First-principles data

| formula | space group | case | measured | theory | volume per atom [Å³/atom] |
|---|---|---|---|---|---|
| ordered Ge0.75Si0.25 | P-4m2 | ε_[001] = -1%, uniaxial | - | GGA-PBEsol | 22.1 |
| AsCuO2 | Immm | P = 4 GPa | - | PET-OMAD-S (machine-learned potential) | 13.7 |
| Ru | Fm-3m | - | Ru (P63/mmc): volume = 13.55 Å³/atom (diffraction) | DFT-LDA | 13.2 |
| Ba2O6SnTi | Fm-3m | P = 6 GPa | - | DFT-LDA | 12.5 |
| TeZn | F-43m | +0.8% equibiaxial strain in (001) | unstrained TeZn (F-43m): volume = 28.22 Å³/atom (diffraction) | PBE+D3(BJ) | 28.8 |
| BiCuOTe | P4/nmm | - | - | GGA-PBEsol | 19.0 |
| Cu6Se5Te | P3m1 | -2% equibiaxial strain in (0001) | - | PET-MAD-S 1.6 (machine-learned potential) | 19.9 |
| CHf2N2Zr | P-3m1 | ε_[0001] = +3%, uniaxial | - | PET-OMat-S (machine-learned potential) | 12.3 |
| ordered Hg0.5Zn0.5S0.5Se0.5 | R3m | +3% equibiaxial strain in (0001) | - | CHGNet 0.3.0 (machine-learned potential) | 25.5 |
| ordered Ta0.5Nb0.5N | Cm | ε_[001] = +2.4%, uniaxial | - | GGA-PBEsol | 11.4 |
| NZr | P6_3/mmc | - | NZr (Fm-3m): volume = 11.99 Å³/atom (diffraction) | GGA-PBE | 12.1 |
| chalcopyrite AgInSe2 | I-42d | - | volume = 27.00 Å³/atom (diffraction) | GGA-PBE | 28.8 |
| HfSi2O6 | C222 | at 8 GPa | - | SevenNet-0 (machine-learned potential) | 16.1 |
| F6Fe2K | C2/c | - | - | PBE+U | 16.2 |
| Mg3Zn3Al4N8 | C2 | -3% uniaxial strain along [010] | - | GGA-PBEsol | 11.1 |
| O6Si2Ti | C222 | -1.2% equibiaxial strain in (100) | - | rigid-ion Morse (force field) | 15.3 |
| β-N4Si3 | - | -2% equibiaxial strain in (10-10) | unstrained N4Si3 (P63/m): volume = 10.39 Å³/atom (150 K, diffraction) | GFN1-xTB (tight binding) | 11.1 |
| Li2TaNbO6 | P4/m | at 8 GPa | - | MACE-MPA-0 (machine-learned potential) | 11.1 |
| AsGa3N2 | I-4m2 | -4.5% equibiaxial strain in (100) | - | AM05 | 13.8 |
| CsCl-type ClK | - | - | ClK (Fm-3m): volume = 30.94 Å³/atom (diffraction) | PET-MAD-S 1.6 (machine-learned potential) | 26.8 |
| CaO6PbSn2 | P4/mmm | P = 10 GPa | - | GGA-PBEsol | 12.6 |
| CCr2N2Zr | I4mm | - | - | r²SCAN | 10.4 |
| Ta2Nb3N5 | Immm | - | - | MACE-MPA-0 (machine-learned potential) | 11.1 |
| Bi2LaNd | R-3m | - | - | PET-OMat-S (machine-learned potential) | 35.8 |